First-principles data

Compound & Space group & Method & Result & experimental value \\
\hline
Sc$_5$ZrIn$_6$ & Immm, #71 & r2SCAN & highest spin moment in any atom-centred sphere 0.66 Bohr magnetons & - \\
GdMgAu & P$\bar{6}$2m, #189 & r2SCAN & highest spin moment in any atom-centred sphere 7.24 Bohr magnetons & - \\
CaMn$_2$Ge$_2$ & I4/mmm, #139 & r2SCAN & highest spin moment in any atom-centred sphere 3.68 Bohr magnetons & ordered moment = 2.7 μB (for Mn, roughly, at 2 K, by neutron diffraction) \\
Zn2MnO3 & Cc & r2SCAN+U & highest spin moment in any atom-centred sphere 4.01 Bohr magnetons; mean spin-splitting energy over the uppermost 1 eV of the occupied bands 0.015 eV; mean spin splitting ⟨ΔE$_s$⟩ of the empty bands (lowest 1 eV) 0.008 eV; energy difference E$_{non}$-AM − E$_{AM}$ between the most stable non-altermagnetic and altermagnetic orders 0.6 meV per magnetic atom & - \\
MnZr$_4$S$_8$ & F$\bar{4}$3m, #216 & r2SCAN & highest spin moment in any atom-centred sphere 4.15 Bohr magnetons & - \\
A-site-ordered perovskite CeCu3Fe4O12 & - & r2SCAN+U & highest spin moment in any atom-centred sphere 3.89 Bohr magnetons & - \\
Rb$_3$Ag$_2$MgF$_9$ & P$\bar{3}$m1, #164 & r2SCAN & highest spin moment in any atom-centred sphere 0.46 Bohr magnetons & - \\
CaCoRu$_2$B$_2$ & Cmmm, #65 & r2SCAN & highest spin moment in any atom-centred sphere 1.60 Bohr magnetons & - \\
MnPd$_4$Bi & C2/m, #12 & r2SCAN & highest spin moment in any atom-centred sphere 4.26 Bohr magnetons & - \\
Sc$_6$CoTe$_2$ & P$\bar{6}$2m, #189 & r2SCAN & highest spin moment in any atom-centred sphere 1.12 Bohr magnetons & - \\
RbEuBeF$_6$ & P2$_1$/m, #11 & r2SCAN & highest spin moment in any atom-centred sphere 5.90 Bohr magnetons & - \\
clinopyroxene CaFeGe$_2$O$_6$ & - & r2SCAN+U & highest spin moment in any atom-centred sphere 3.48 Bohr magnetons & ordered moment = 4.4 μB (for Fe, 4 K, neutron powder diffraction) \\
CrIrPd$_2$ & P4/mmm, #123 & r2SCAN & highest spin moment in any atom-centred sphere 3.17 Bohr magnetons & - \\
EuRuO$_4$ & Pbcn, #60 & r2SCAN & highest spin moment in any atom-centred sphere 6.06 Bohr magnetons; energy difference E$_{non}$-AM − E$_{AM}$ between the most stable non-altermagnetic and altermagnetic orders -19 meV per magnetic atom & - \\
Ti2FePdPt2Al2 & P-4m2 & r2SCAN & highest spin moment in any atom-centred sphere 2.24 Bohr magnetons & - \\
Li$_2$MnP$_4$O$_{12}$ & Pnma, #62 & r2SCAN+U & highest spin moment in any atom-centred sphere 4.22 Bohr magnetons; energy difference E$_{non}$-AM − E$_{AM}$ between the most stable non-altermagnetic and altermagnetic orders -0.1 meV per magnetic atom & - \\
Sc$_2$CoAs & Amm2, #38 & r2SCAN & highest spin moment in any atom-centred sphere 1.38 Bohr magnetons & - \\
SrMnSn$_2$Br$_8$ & P2/m, #10 & r2SCAN+U+rVV10 & highest spin moment in any atom-centred sphere 4.56 Bohr magnetons & - \\
rubidium ozonide & P2$_1$, #4 & r2SCAN & highest spin moment in any atom-centred sphere 0.29 Bohr magnetons; mean spin-splitting energy over the uppermost 1 eV of the occupied bands 0.010 eV; mean spin splitting ⟨ΔE$_s$⟩ of the empty bands (lowest 1 eV) 0.015 eV; energy difference E$_{non}$-AM − E$_{AM}$ between the most stable non-altermagnetic and altermagnetic orders -0.1 meV per magnetic atom & - \\
FrZnCrF$_6$ & Imma, #74 & r2SCAN+U & highest spin moment in any atom-centred sphere 2.40 Bohr magnetons; mean spin-splitting energy over the uppermost 1 eV of the occupied bands 0.024 eV; mean spin splitting ⟨ΔE$_s$⟩ of the empty bands (lowest 1 eV) 0.012 eV; energy difference E$_{non}$-AM − E$_{AM}$ between the most stable non-altermagnetic and altermagnetic orders -0.1 meV per magnetic atom & - \\
Zr$_2$Mn$_3$Ge & P6$_3$/mmc, #194 & r2SCAN & highest spin moment in any atom-centred sphere 3.39 Bohr magnetons; energy difference E$_{non}$-AM − E$_{AM}$ between the most stable non-altermagnetic and altermagnetic orders -119 meV per magnetic atom & - \\
Ti$_3$Cu$_4$ & I4/mmm, #139 & r2SCAN & highest spin moment in any atom-centred sphere 0.38 Bohr magnetons & ordered moment = 0.17 μB (single crystal, for Ti, 5 K, single-crystal neutron diffraction) \\
Cs$_2$MnV$_2$O$_6$Br$_2$ & Cmm2, #35 & r2SCAN+U & highest spin moment in any atom-centred sphere 4.07 Bohr magnetons & - \\
Tl$_2$PuI$_4$Br$_2$ & P$\bar{1}$, #2 & r2SCAN+U & highest spin moment in any atom-centred sphere 4.20 Bohr magnetons & - \\
CsGd(NH$_2$)$_4$ & Cc, #9 & r2SCAN & highest spin moment in any atom-centred sphere 6.89 Bohr magnetons; mean spin-splitting energy over the uppermost 1 eV of the occupied bands 0.006 eV; mean spin splitting ⟨ΔE$_s$⟩ of the empty bands (lowest 1 eV) 0.002 eV & - \\
TlMnP$_3$O$_9$ & Pnma, #62 & r2SCAN+U & highest spin moment in any atom-centred sphere 4.26 Bohr magnetons; mean spin-splitting energy over the uppermost 1 eV of the occupied bands 0.001 eV; mean spin splitting ⟨ΔE$_s$⟩ of the empty bands (lowest 1 eV) 0.005 eV; energy difference E$_{non}$-AM − E$_{AM}$ between the most stable non-altermagnetic and altermagnetic orders 0.0 meV per magnetic atom & - \\
ScTi5In6 & Immm & r2SCAN & highest spin moment in any atom-centred sphere 1.23 Bohr magnetons & - \\
Na$_2$FeInO$_4$ & P2/m, #10 & r2SCAN+U & highest spin moment in any atom-centred sphere 4.04 Bohr magnetons & - \\
Cu$_4$O(AsO$_4$)$_2$ & Pnma, #62 & r2SCAN+U & highest spin moment in any atom-centred sphere 0.73 Bohr magnetons; energy difference E$_{non}$-AM − E$_{AM}$ between the most stable non-altermagnetic and altermagnetic orders -1.3 meV per magnetic atom & - \\
MgInVS$_4$ & Imma, #74 & r2SCAN & highest spin moment in any atom-centred sphere 1.75 Bohr magnetons; energy difference E$_{non}$-AM − E$_{AM}$ between the most stable non-altermagnetic and altermagnetic orders -7.2 meV per magnetic atom & - \\
Na$_6$FeBr$_2$Cl$_6$ & Fm$\bar{3}$m, #225 & r2SCAN+U+rVV10 & highest spin moment in any atom-centred sphere 3.65 Bohr magnetons & - \\
MnRu$_4$Al$_3$ & P4/mmm, #123 & r2SCAN & highest spin moment in any atom-centred sphere 2.98 Bohr magnetons & - \\